Compound & Symmetry & System & Functional & Remark & Result & measured \\
\hline
YLu$_5$Ru$_4$In$_2$ & I4/mmm & - & GGA-PBEsol & - & ΔH$_f$ -0.45 eV/atom & - \\
Mg$_2$RuIn & P6$_3$/mmc & - & MACE-MPA-0 (machine-learned potential) & - & elastic tensor component C$_{44}$ 25.96 GPa; Hill-averaged Poisson ratio 0.336; longitudinal acoustic velocity (polycrystalline average) 4.395 km s⁻¹; speed of sound (shear waves, polycrystal) 2.183 km s⁻¹; Debye temperature from elastic constants 269.1 K & - \\
W3Te5Se & Cm & - & rVV10 & - & mean atomic volume 25.9 Å3/atom & - \\
Zr$_3$MoPt$_2$ & P4/mmm & - & PBEsol+DMFT & - & largest lasting magnetic moment of any d shell in the paramagnetic regime 0.087 μ_B; instantaneous d-shell moment (maximum over sites) 1.708 μ_B; quasiparticle mass enhancement 1.031 & - \\
VNb$_4$N$_5$ & P$\bar{6}$m2 & - & r2SCAN meta-GGA & - & computed bandgap energy 0.00 eV & - \\
LaLu$_2$Ga$_2$ & I4/mmm & - & r2SCAN meta-GGA & - & mean atomic volume 26.0 Å3/atom & - \\
BaMgB2O5 & C2 & +1% biaxial strain in the (100) plane & GGA-PBEsol & without LO-TO splitting & highest optical phonon frequency at Γ 1352 cm-1 & - \\
BiSbS$_2$Te & Cm & - & PET-OMAD-S+D3(BJ) (machine-learned potential) & - & mean atomic volume 25.4 Å3/atom & - \\
RbKSe & P4/nmm & - & GGA-PBEsol & - & wavenumber of the lowest-lying optical phonon at the Brillouin zone centre (negative if imaginary) 39.53 cm-1; mean electronic dielectric constant ε$_∞$ 3.753; static refractive index n(0) averaged over directions 1.937 & - \\
skippenite (Bi2Se2Te) & R-3m & +1.2% shear strain between [1-100] and [11-20] & r2SCAN+D3(BJ) & - & elastic strain energy 0.381 meV atom⁻¹; shear stress τ 0.330 GPa & - \\
β-mercury sulfide & - & [001] axis strained uniaxially by -0.5% & optPBE-vdW & - & mean atomic volume 27.4 Å3/atom & unstrained HgS (F-43m): volume 25.05 Å³/atom (diffraction) \\
In$_3$As$_2$P & I$\bar{4}$m2 & - & PET-OMAD-S (machine-learned potential) & - & elastic tensor component C$_{44}$ 35.82 GPa; Hill-averaged Poisson ratio 0.294; empirical Vickers hardness estimate 4.027 GPa; longitudinal acoustic velocity (polycrystalline average) 4.143 km s⁻¹; speed of sound (shear waves, polycrystal) 2.237 km s⁻¹; Debye temperature from elastic constants 246.9 K & - \\
ordered Ba$_{0.5}$Sr$_{0.5}$CaOSe & P3m1 & - & GGA-PBEsol & - & wavenumber of the lowest-lying optical phonon at the Brillouin zone centre (negative if imaginary) 50.66 cm-1; mean electronic dielectric constant ε$_∞$ 4.327; static refractive index n(0) averaged over directions 2.080; refractive index difference n$_e$ − n$_o$ -0.018 & - \\
strontium aluminum niobate & P4/mmm & - & GGA-PBEsol & - & wavenumber of the lowest-lying optical phonon at the Brillouin zone centre (negative if imaginary) -48.50 cm-1 & - \\
Ca$_4$BiTe$_2$Br & I4/mmm & - & r2SCAN meta-GGA & - & mean atomic volume 32.3 Å3/atom & - \\
Nb$_{10}$SnPb & C2/m & - & HSEsol & - & mean atomic volume 18.1 Å3/atom & - \\
Mg2InAl3O8 & R-3m & - & r2SCAN meta-GGA & - & ΔH$_f$ -2.92 eV/atom & - \\
In3AlNAs3 & Pmm2 & at 2 GPa & HSE06 hybrid DFT & - & wavenumber of the lowest-lying optical phonon at the Brillouin zone centre (negative if imaginary) 39.01 cm-1 & - \\
hexagonal tricobalt nitride & - & (11$\bar{2}$0) in-plane biaxial strain of -1.5% & PET-OMat-S (machine-learned potential) & - & mean atomic volume 9.5 Å3/atom & - \\
ordered In$_{0.4}$Al$_{0.6}$P$_{0.2}$As$_{0.8}$ & I$\bar{4}$m2 & - & GGA-PBEsol & - & directionally averaged hole effective mass (harmonic mean) 0.166 m_0; G$_{VRH}$ 34.30 GPa; Young's modulus (Voigt–Reuss–Hill average) 88.08 GPa; elastic tensor component C$_{11}$ 122.1 GPa; elastic tensor component C$_{12}$ 31.04 GPa & - \\
NaCu$_2$Ag$_3$Cl$_6$ & C2 & - & GFN1-xTB (tight binding) & - & B$_0$ 37 GPa & - \\
2H-aluminum nitride & - & [0001] axis strained uniaxially by +1% & r2SCAN meta-GGA & - & elastic strain energy 1.128 meV atom⁻¹; uniaxial stress σ (positive in tension) 3.496 GPa & - \\
AcSBr & P4/nmm & [001] axis strained uniaxially by -1.2% & r2SCAN+SOC & - & mean atomic volume 31.9 Å3/atom & - \\
YTiN & P4/nmm & - & HSE06 hybrid DFT & - & wavenumber of the lowest-lying optical phonon at the Brillouin zone centre (negative if imaginary) 154.8 cm-1 & - \\